First-principles data

scheelite-type CaMoO4 (space group I41/a), -2% biaxial strain in the (001) plane; r2SCAN; mean atomic volume 12.6 Å³/atom; vs measured: unstrained CaMoO4 (I41/a): volume 12.99 Å³/atom (298 K, diffraction)
C4 Mo7 Nb1 (space group P3m1, no. 156); HSE06; density of states within about 0.4 eV of the Fermi energy 0.343 states/eV per atom; Mo<sub>2</sub>C–Nb<sub>2</sub>C mixing energy (P-3m1 endmembers as reference) -20.18 meV per atom